First-principles data

Sr2RuPbO6 [P4/mmm, #123] by HSE06 hybrid DFT -> calculated bandgap 0.00 eV
cubic double perovskite Ba2ScTaO6 by DFT (PBEsol) -> calculated bandgap 3.08 eV; vs lab value: band gap 4.66 eV (powder, diffuse reflectance)
K3Li2Nb5O15 [P4/mbm], -1.5% biaxial strain in the (110) plane by HSE06 hybrid DFT -> calculated bandgap 3.17 eV; vs lab value: unstrained K3Li2Nb5O15 (P4bm): band gap 3.2 eV (298 K)
GaSH [P1] by DD-PBE0 -> calculated bandgap 3.61 eV
Bi3NbO7 [C2221, #20] by DFT (PBEsol) -> calculated bandgap 2.00 eV
hcp iron, sheared by +2.4% between the [11-20] and [1-100] axes by MN12-SX -> calculated bandgap 0.00 eV; vs lab value: unstrained Fe (Im-3m): band gap 0 eV (a metal, no gap)
TiIr7 [Fm-3m, #225] by DFT-LDA -> calculated bandgap 0.00 eV
CsAgF6 [R-3, #148] by HSE06 hybrid DFT -> calculated bandgap 3.97 eV
Ga5Al2As5Sb2 [R3m] by HSE06 hybrid DFT -> calculated bandgap 0.40 eV
Pb6S3SeTe2 [Cm] by r2SCANh -> calculated bandgap 1.17 eV
ordered MoSSe0.5Te0.5, atomically thin sheet, +2.4% in-plane biaxial strain by HSE06 hybrid DFT -> calculated bandgap 1.57 eV
Cd5HgS3Te3 [Cm, #8] by M06-SX -> calculated bandgap 1.15 eV
rock-salt tin telluride by SCAN -> calculated bandgap 0.00 eV; vs lab value: band gap 0.18 eV (NaCl type, at L)
Pb2ZrSnO6 [Pmm2, #25] by HSE06 hybrid DFT -> calculated bandgap 3.86 eV
CH8N4O4Te [P-1, #2] by r2SCAN+D4 -> calculated bandgap 3.31 eV
HfV3O6 [R-3, #148] by WC -> calculated bandgap 1.04 eV
In4Al2P5As [P3m1, #156] by PBEsol0 -> calculated bandgap 2.16 eV
α-selenium dioxide, ε_[100] = -2.4%, uniaxial by HSE06+D3(BJ) -> calculated bandgap 4.96 eV
NbTe3 [Cmcm, #63] by HISS+SOC -> calculated bandgap 0.00 eV
BaY2N2 [I4/mmm, #139], in the BaY2O2 lattice by SCAN -> calculated bandgap 0.00 eV
Hg3Pb2S2Te3 [Cm, #8] by HSE06 hybrid DFT -> calculated bandgap 1.31 eV
Zn2MoO4 [C2/c, #15], +2.4% strain along [010], no Poisson relaxation by HSE06 hybrid DFT -> calculated bandgap 1.19 eV
4Hb-tantalum diselenide, ε_[11-20] = -0.8%, uniaxial by r2SCAN+D3(BJ) -> calculated bandgap 0.00 eV; vs lab value: unstrained TaSe2 (phase not stated): band gap 0 eV (a metal, no gap)
SrYAgSe3 [Cmcm, #63], under biaxial strain of +1% in the (100) plane by HSE06 hybrid DFT -> calculated bandgap 2.23 eV
Sc4GeTe3 [Pm-3m, #221] by sX-LDA -> calculated bandgap 0.00 eV
TaMo15 [Pm-3m, #221], under biaxial strain of +1.5% in the (001) plane by r2SCAN+SOC -> calculated bandgap 0.00 eV
bixbyite indium oxide, under biaxial strain of -0.75% in the (111) plane by HSE06 hybrid DFT -> calculated bandgap 2.61 eV; vs lab value: unstrained In2O3 (bixbyite, Ia-3): band gap 2.9 eV
Mg2In3MnS8 [R-3m, #166] by PBEsol+DMFT -> calculated bandgap 0.00 eV
Li3N [P6/mmm], +2.4% biaxial strain in the (0001) plane by DFT (PBEsol) -> calculated bandgap 1.02 eV; vs lab value: unstrained Li3N (P6/mmm): band gap 2.2 eV (300 K)
Co2Ag3Ru3 [Amm2, #38] by HSE03 -> calculated bandgap 0.00 eV
Ca5Au4Mg [P4/mmm, #123], ε_[001] = -2.4%, uniaxial by r2SCAN meta-GGA -> calculated bandgap 0.00 eV
TlAuSe [Cmcm] by WC -> calculated bandgap 0.35 eV